{"formula": "Li12Mn4SO11", "sg": "Amm2", "xc": "PBEsol", "remark": "not the ground state", "maximum atom-resolved spin moment [μB]": 2.896}
{"formula": "Pb2TiSnO6", "sg": "P4/mmm", "xc": "r2SCAN", "remark": "doubtful: it includes the strain energy of another functional's geometry", "enthalpy of formation [eV atom⁻¹]": -2.1}
{"formula": "rock-salt YSb", "sg": "Fm-3m", "xc": "r2SCAN", "volume per atom [A^3/atom]": 30, "observed": "volume = 29.28 Å³/atom (diffraction)"}
{"formula": "InGaSSe", "case": "atomically thin sheet", "xc": "r2SCAN", "remark": "doubtful", "valence band maximum below the vacuum level [eV]": 6.1}
{"formula": "Ag₂NiSn", "sg": "Pm", "case": "+2.25% biaxial strain in the (001) plane", "xc": "PBEsol", "maximum first-shell bond length around tin [angstrom]": 3.060, "out-of-plane strain normal to (001) [%]": -2.528}
{"formula": "CsK₃Cl₄", "sg": "Pm-3m", "case": "-0.8% biaxial strain in the (001) plane", "xc": "PBE", "volume per atom [A^3/atom]": 36}
{"formula": "SiSb2O7", "sg": "P63/m", "xc": "PBE", "remark": "doubtful", "directionally averaged hole effective mass (harmonic mean) [mₑ]": 3.530, "Poisson's ratio (Hill)": 0.336, "v_t (polycrystal) [km/s]": 2.076, "Debye temperature from elastic constants [K]": 280.2}
{"formula": "Zn₅Ge₃O₈", "sg": "Cm", "xc": "rev-vdW-DF2", "ρ [g/cm^3]": 5.461, "average nearest-neighbor distance [angstrom]": 1.988, "lattice constant a [angstrom]": 5.696, "b-axis length [angstrom]": 3.406, "length of lattice vector c [angstrom]": 21.09, "β (conventional cell) [deg]": 90.82}
{"formula": "SiO₂", "sg": "C2", "xc": "non-SCC DFTB (tight binding)", "volume per atom [A^3/atom]": 16, "observed": "SiO2 (P3121): volume = 12.62 Å³/atom (diffraction)"}
{"formula": "PbTl₂GeTe₂", "case": "atomically thin sheet, -1.2% uniaxial strain along a shortest lattice vector", "xc": "PBEsol", "E_strain [meV atom⁻¹]": 0.733, "uniaxial stress (tension positive) [N/m]": -0.625}
{"formula": "wurtzite ZnTe", "xc": "SevenNet-0 (machine-learned potential)", "minimum optical phonon frequency ω_min at the Γ point (imaginary modes negative) [1/cm]": 43.45}
{"formula": "Ge₄SSe₃", "sg": "Pm", "case": "+3.6% uniaxial strain along [100], other dimensions held", "xc": "HSE06@PBE", "calculated bandgap energy [eV]": 1.7, "observed": "GeS0.25Se0.75 (alloy, Pnma): band gap = 1.27 eV (nanostructure, diffuse reflectance)"}